{"compound": "silver chromium bromide (Ag2CrBr6)", "space_group": "No. 148", "method": "rev-vdW-DF2", "formation energy per atom [eV/atom]": -0.70}
{"compound": "Zn2Cd3HgS4Se2", "space_group": "P1", "method": "PET-OMat-S (machine-learned potential)", "mean atomic volume [Å³/atom]": 25.3}
{"compound": "Ni5Sn intermetallic", "space_group": "No. 65", "system": "(100) surface, 3.7 Å thick film", "method": "PBEsol+SOC", "surface energy σ [J/m²]": 2.04}
{"compound": "magnesium lanthanum nickel arsenide (MgLaNi2As2)", "space_group": "No. 164", "system": "(10-10) surface, 10.7 Å thick film", "method": "r2SCAN+rVV10", "workfunction [eV]": 4.56}
{"compound": "cesium rubidium gold phosphide (CsRbAuP)", "space_group": "No. 38", "method": "DFT-PBEsol", "calculated largest gap near E_F [eV]": 0.621, "calculated E_LUMO − E_HOMO [eV]": 0.621}
{"compound": "beta-O2Pt(001) surface", "space_group": "No. 58", "system": "6.3 Å thick film", "method": "LAK", "calculated band gap E_g [eV]": 0.00, "experiment": "O2Pt (P-3m1): band gap = 1.8 eV (nanostructure, quoted from Jin et al.)"}
{"compound": "Pd2NiAu intermetallic", "space_group": "No. 123", "system": "silver at the gold position, 12.5% Ag-doped", "method": "WC", "density of states within about 0.4 eV of the Fermi energy [states/eV per atom]": 1.107, "spin polarization ratio near the Fermi energy [%]": -54.99, "total spin magnetic moment of the cell [μ_B]": 10.51, "maximum atom-resolved spin moment [μ_B]": 0.882}
{"compound": "LiNa2PSe4(100) surface", "space_group": "No. 82", "system": "7.1 Å thick film", "method": "PBEsol+D3(BJ)", "calculated band gap E_g [eV]": 1.95}
{"compound": "strontium ruthenium germanide (SrRuGe3)", "space_group": "No. 194", "method": "DFT-r2SCAN", "formation energy per atom [eV/atom]": -0.43}
{"compound": "zirconium titanium telluride (ZrTiTe4)", "space_group": "No. 10", "system": "bismuth at the tellurium position (next to 1 Ti and 2 Zr), substitution level 1/16", "method": "v2-sregTM", "density of states within about 0.4 eV of the Fermi energy [states/eV per atom]": 0.455}
{"compound": "zinc-blende AlAs", "space_group": "F-43m", "system": "(110) surface, 12.1 Å film", "method": "DFT-r2SCAN", "VBM depth below vacuum [eV]": 5.62, "experiment": "AlAs (F-43m): ionisation energy = 6 eV"}
{"compound": "lead tin telluride (PbSnTe2)", "space_group": "No. 38", "method": "DFT (LDA)", "calculated E_LUMO − E_HOMO [eV]": 0.150}
{"compound": "O7Si3Zn", "space_group": "No. 9", "system": "neutral zinc self-interstitial, periodic cell with 44 atoms", "method": "DD-r2SCANH", "calculated largest gap near E_F [eV]": 5.808, "calculated E_LUMO − E_HOMO [eV]": 5.808}
{"compound": "Cd6SnSi5P9As3", "space_group": "P1", "system": "middle pair", "method": "DFT-HSE06", "calculated largest gap near E_F [eV]": 1.950, "calculated E_LUMO − E_HOMO [eV]": 1.950, "pair association energy (negative favors association) [eV]": -0.075}
{"compound": "CGe", "space_group": "No. 136", "method": "N12", "remark": "doubtful", "electron effective mass m* [m_e]": 0.38}
{"compound": "FeGa4Al intermetallic", "space_group": "No. 140", "method": "DFT-PBEsol", "mean atomic volume [Å³/atom]": 15.5}